crystal  symmetry  system  experimental value  functional  remark  result
CaMn₃Ti₄O₁₂  Im3̄  -  -  DFT (r2SCAN)  -  volume 10.5 Å^3/atom
Fe₃Rh₄Al  P4/mmm  -  -  DFT (r2SCAN)  -  modulus of rigidity 93 GPa; Young's modulus of elasticity 243 GPa
TlBi₂F₇ (001)  P2₁/c  -  -  r2SCAN+rVV10  -  γ_surf 0.29 J/m2
CAsON2S2F5  P21/c  -  volume = 14.87 Å³/atom (diffraction)  r2SCAN+rVV10  -  volume 13.8 Å^3/atom
Ti₅TaCo₄ (105)  P4/mmm  -  -  DFT (r2SCAN)  -  γ_surf 2.27 J/m2
ScAsTe  P4/nmm  -  -  r2SCAN+rVV10  -  modulus of rigidity 41 GPa; Young's modulus of elasticity 105 GPa
byströmite (MgSb₂O₆)  -  -  -  a fit to the RPA's screening (on r2SCAN's bands)  -  reciprocal screening length 1.43 Å⁻¹
alpha′-NaV₂O₅  -  -  volume = 12.25 Å³/atom (295 K, diffraction)  DFT (r2SCAN)  -  volume 12.1 Å^3/atom
Mn5Co3  P4/mmm  (001) surface  -  DFT (r2SCAN)  -  γ_surf 1.85 J/m2
YRh₄Ge₆  I4̄2m  -  -  DFT (r2SCAN)  -  volume 17.5 Å^3/atom
ZrNi4As2  P42/mnm  (221) surface  -  DFT (r2SCAN)  -  γ_surf 1.57 J/m2
EuIr2Si2  I4/mmm  (001) surface  -  DFT (r2SCAN)  -  γ_surf 1.41 J/m2
CaAg2Te2  P-3m1  (10-13) surface  -  DFT (r2SCAN)  -  γ_surf 0.33 J/m2
LiVMoO6  Cm  -  -  an optimally tuned hybrid with spin-orbit coupling  -  calculated electronic band gap 4.61 eV
KCa₅Mg₅AlSi₁₂O₃₆  C2  -  -  DFT (r2SCAN)  -  volume 10.9 Å^3/atom
ThRuSi3  I4mm  (112) surface  -  DFT (r2SCAN)  -  γ_surf 1.54 J/m2
Nb₂FeAl₃ (112̄0)  P6₃/mmc  -  -  DFT (r2SCAN)  -  γ_surf 2.25 J/m2
Lu₂O₃  Ia3̄  -  band gap = 5.5 eV (optical edge)  hybrid DFT (HSE06)  -  calculated electronic band gap 5.36 eV
NiTeO₄  P2₁/c  -  -  DFT (HSE06)  -  HSE06 generalized Kohn–Sham gap underlying the G₀W₀ calculation 2.67 eV
LiCrGe₂O₆  C2/c  -  LiCrGe2O6 (P21/c): ordered moment = 2.33 μB (for Cr)  r2SCAN+U  the magnetic order is undecided  maximum on-site magnetic moment 2.39 μ_B; spontaneous magnetization 0.31 T; energy of the lowest non-ferromagnetic order relative to the ferromagnetic state 0.0 meV per magnetic atom
MgCoGe₂O₆  C2/c  -  -  r2SCAN+U  -  bulk modulus B0 133 GPa
rutile (TiO₂)  -  light: sun, lifetime: 1, gap: HSE06, bands: semilocal  -  a photovoltaic cell's simulation (drift-diffusion, with HSE06's gap and AMSET on r2SCAN+U's bands)  -  η_cell under solar irradiation 0.411 %; Voc under sunlight 2.28 V; short-circuit responsivity under the solar spectrum 3 mA/W; FF (solar illumination) 65 %
Mn₂In₂O₇  Fd3̄m  -  -  classical Monte Carlo in a field (on HSE06's couplings and r2SCAN+U's moments)  -  peak isothermal entropy change per unit volume in a 5 T field 36.8 mJ/(cm³ K); peak isothermal entropy change in a 5 T field 5.7 J/(kg K)
Li₆Sn₂O₇ (21̄0)  P1̄  -  -  DFT (r2SCAN)  -  γ_surf 0.81 J/m2
Ag₃NiF₆ (102̄)  P2₁/c  -  -  DFT (r2SCAN)  -  work function Φ 6.25 eV
FeO  C2/c  -  -  r2SCAN+U  -  calculated direct gap Eg^dir 1.80 eV
Zr3NbC4  Pm-3m  -  -  DFT (r2SCAN)  -  modulus of rigidity 189 GPa; Young's modulus of elasticity 454 GPa
La₂Ni₃P₄  P4̄m2  -  -  DFT (r2SCAN)  -  bulk modulus B0 125 GPa
MgScO(BO₃)  Pmc2₁  -  -  diffusion Monte Carlo on cohesion (with LDA's fixed nodes, against r2SCAN)  -  diffusion Monte Carlo correction to the cohesive energy -0.08 eV/atom
Ba₂BiIrO₆  R3̄  -  -  PBEsol+DMFT at 600 K  -  DMFT magnetic-ion character of the band-edge states (lesser of the two edge values, 0 if there is no gap or a broad band defines it) 0.00 %
Ti₅Ga₃  I4/mcm  -  -  DFT (r2SCAN)  -  modulus of rigidity 62 GPa; Young's modulus of elasticity 159 GPa
RbAg₂I₃  Cmcm  -  -  G₀W₀@HSE06  -  minimum direct G0W0 band gap (HSE06 starting point) 4.01 eV; smallest vertical gap relative to the band gap Eg, both from HSE06-based G₀W₀ 0.00 eV